Calculated properties

r²SCAN run on orthorhombic molybdenum monoboride finished: unscreened plasma energy of free electrons = 6.86 eV, least unscreened plasma energy over polarisations = 6.12 eV, plasmonic quality −ε1/ε2 at 633 nm = 0.45, sunlight absorbed by an opaque piece = 35 %, daylight through a 10 nm film = 24 %, width of hyperbolic range = 0.00 eV
r²SCAN run on Ni2Cu in Immm finished: field gradient Vzz (Ni) = -0.96 ×10²¹ V/m², field gradient's asymmetry (Ni) = 0.94, quadrupole coupling size (Ni) = 3.76 MHz, highest NQR line (Ni) = 2.14 MHz, field gradient Vzz (Cu) = 0.10 ×10²¹ V/m², field gradient's asymmetry (Cu) = 0.88
r²SCAN run on Ni₂Cu₈Zn in C2/m finished: colour CIELAB (L*) = 84, colour CIELAB (a*) = 0.00, colour CIELAB (b*) = 4, colour CIELAB (C*) = 4
r²SCAN run on CaCu₄Zn in F4̄3m finished: unscreened plasma energy of free electrons = 5.43 eV, lowest plasmon = 9.72 eV, plasmonic quality −ε1/ε2 at 633 nm = 0.37, sunlight absorbed by an opaque piece = 33 %, daylight through a 10 nm film = 27 %, mean interband ε2 from 800 to 2500 nm = 28
r²SCAN run on Zr₂AgGa₂ in P4/mbm finished: mean interband ε2 from 800 to 2500 nm = 31
r²SCAN run on Sr₆In₂Ga in Fmmm finished: reflectance (450 nm) = 44 %, reflectance (550 nm) = 61 %, reflectance (633 nm) = 67 %, reflectance (650 nm) = 68 %
r²SCAN run on Heusler Co2TiAl in Fm-3m finished: largest spin moment within a sphere = 1.11 μB [experiment: ordered moment = 0.35 μB (for Co)]
r2SCAN+rVV10 run on BaPu2Se4 in Cmcm finished: mean Bader charge (Ba) = 1.46 e, mean Bader charge (Pu) = 1.73 e, mean Bader charge (Se) = -1.23 e
r²SCAN run on Mn₂Au₅ in C2/m finished: volume = 16.8 Å³ per atom [experiment: volume = 16.67 Å³/atom (diffraction)]
r²SCAN run on BaSr5Ag6 in Cmmm finished: resistivity times mean free path along worst axis = 14.5 ×10⁻¹⁶ Ω m²
r²SCAN run on RbNa₂MnH₆ in P2₁/c finished: electron mass (at 8° from the normal to the bc plane) = 1.4 m_e, electron mass (along b) = 1.8 m_e, electron mass (at 8° from c) = 2.5 m_e
r2SCAN+rVV10 run on Na₂Pu₂TiSe₆ in C2/m finished: quadrupole coupling size (Ti) = 8.98 MHz, highest NQR line (Ti) = 1.79 MHz
r2SCAN+rVV10 run on NiPdNbTe₃ in P2₁/m finished: unscreened plasma energy of free electrons = 2.11 eV, least unscreened plasma energy over polarisations = 0.96 eV, lowest plasmon = 17.53 eV, sunlight absorbed by an opaque piece = 55 %, daylight through a 10 nm film = 27 %, width of hyperbolic range = 0.00 eV
r2SCAN+rVV10 run on Rb₂EuCdBi₂ in P4̄m2 finished: mean electron effective mass = 0.52 electron masses
r²SCAN run on Cm₃SbO₇ in Cmcm finished: electrons per atom (filled shells, Sb 5p) = 1.1, band centre from the valence band top (filled shells, Sb 5p) = -5.55 eV, electrons per atom (filled shells, O 2p) = 4.9, band centre from the valence band top (filled shells, O 2p) = -3.18 eV
r²SCAN run on ErNi2Al3 in P6/mmm finished: electrons per atom (filled shells, Er 5d) = 2.2, band centre from the Fermi level (filled shells, Er 5d) = -2.68 eV, electrons per atom (filled shells, Ni 3d) = 8.9, band centre from the Fermi level (filled shells, Ni 3d) = -2.28 eV, electrons per atom (filled shells, Al 3p) = 2.4, band centre from the Fermi level (filled shells, Al 3p) = -3.57 eV
r2SCAN + SOC run on Li₃RhH₄ in Cmcm finished: valence spin splitting = 0.00 meV, valence spin splitting coefficient α = 0.00 eV Å, conduction spin splitting = 0.00 meV, conduction spin splitting coefficient α = 0.00 eV Å
r²SCAN run on Tb4Rh7Sb6 in Im-3m finished: nearest neighbours (Rh–Sb) = 2.70 Å, nearest neighbours (Tb–Rh) = 3.09 Å
r2SCAN+U run on MnInCrO₄ in Imma finished: calculated band gap = 2.40 eV
r2SCAN+rVV10 run on C₁₄H₁₃F₃O₅ in P1̄ finished: electron density of states mass = 6.5 m_e, effective density of conduction states at 300 K = 4.2e+20 per cm³, distance to the next conduction band = 0.02 eV, hole mass = 17 m_e, hole density of states mass = 8.8 m_e, effective density of valence states at 300 K = 6.6e+20 per cm³
r²SCAN run on SrZn₆Al₄ in P6̄m2 finished: calculated band gap = 0.00 eV
r²SCAN run on MgAgAu₄ in C2/m (remark: metallic, and in good metals electrons carry most of the heat) finished: bulk over shear modulus = 4.66, longitudinal sound speed = 3.32 km/s, transverse sound speed = 1.36 km/s, mean sound speed = 1.53 km/s, Debye temperature = 176 K, minimum lattice thermal conductivity = 0.50 W/(m K)
r2SCAN+rVV10 run on C₈H₅N₅ in P1̄ finished: formation energy = 0.17 eV per atom
r²SCAN run on Ag2BeSnS4 in I-42m finished: electron mass (in the ab plane) = 0.18 m_e, electron mass (along c) = 0.39 m_e